1. In2GaAlO6 in R3, rhombohedral, (11-20)-plane biaxial strain: +2%: DFT (LDA) calculated bandgap 1.83 eV
2. VSiC2 in P63mc, hexagonal: DFT-PBEsol atomic volume 10.9 A^3/atom
3. Sb2S3 in R-3m, rhombohedral: r2SCAN+rVV10 calculated Eg (direct) 0.520 eV [measured: Sb2S3 (Pnma): smallest direct gap = 1.72 eV (single crystal, direct, optical absorption)]
4. WCu in Pmma, orthorhombic: DFT-PBE calculated bandgap 0.00 eV
5. Sc2GaAlO6 in R3: DFT (LDA) electron effective mass m* 0.61 m0
6. GeHfO4 in F-43m, cubic: HSE03 calculated bandgap 5.92 eV
7. AgPO3 in R3m, rhombohedral: HSE06@PBE calculated bandgap 3.06 eV
8. KAgCl2 in P4/mmm, tetragonal: DFT-PBEsol electron effective mass m* 0.31 m0
9. LaTiAl4 in P6/mmm, hexagonal, ε_[11-20] = +4.5%, uniaxial: DFT-PBEsol (remark: without LO-TO splitting) maximum zone-center phonon frequency (no LO-TO splitting) 364 1/cm
10. beta-Mg2P2O7, (001)-plane biaxial strain: -0.8%: DFT-PBEsol atomic volume 10.6 A^3/atom [measured: unstrained Mg2P2O7 (C2/m): volume = 10.69 Å³/atom (diffraction)]
11. wurtzite InSb, +0.75% [1-100]/[11-20] shear strain: DFT (LDA) strain energy per atom 0.092 meV per atom, shear stress 0.138 GPa
12. V3BiSb in R-3m: DFT-PBE unit cell dimension a 5.556 angstrom, length of lattice vector c 21.19 angstrom
13. MgZnSi2O6 in R3, rhombohedral: SevenNet-0 (machine-learned potential) ΔHf -2.45 eV/atom
14. NaGaTe2 in I4/mcm: PET-OMat-S (machine-learned potential) ΔHf -0.59 eV/atom
15. Mn3Ag2Cu5 in P4/mmm, tetragonal, (001)-plane biaxial strain: +1.6%: DFT-r2SCAN total magnetic moment per atom 1.18 μB per atom
16. Li2PtP2O7 in Imma, orthorhombic: PET-OMat-S (machine-learned potential) lowest Γ-point phonon frequency excluding acoustic modes (imaginary reported as negative) 71.28 1/cm